Fe8N (I4/mmm): calculated and measured properties

Net moment
- lab: 2.58 μB (saturation moment per atom, α'', body-centred tetragonal, per Fe atom)
- calculated, PBEsol: 2.024 μB/atom
- calculated, HISS: 2.491 μB/atom
- calculated, OFR2: 2.109 μB/atom
- calculated, r²SCAN+SOC: 2.278 μB/atom
- calculated, PBE: 2.132 μB/atom
- calculated, r2SCAN: 2.342 μB/atom
- calculated, HSE12: 2.518 μB/atom
- calculated, HSE06: 2.425 μB/atom

Density
- lab: 7.41 g/cm³ (α'')
- lab: 7.5 g/cm³ (x-ray density)
- calculated, r2SCAN: 7.58 g/cm³
- calculated, PBEsol: 8.007 g/cm³
- calculated, PBE: 7.61 g/cm³

Lattice constant a
- lab: 5.72 Å
- calculated, PBEsol: 5.571 Å

Lattice constant c
- lab: 6.31 Å
- calculated, PBEsol: 6.142 Å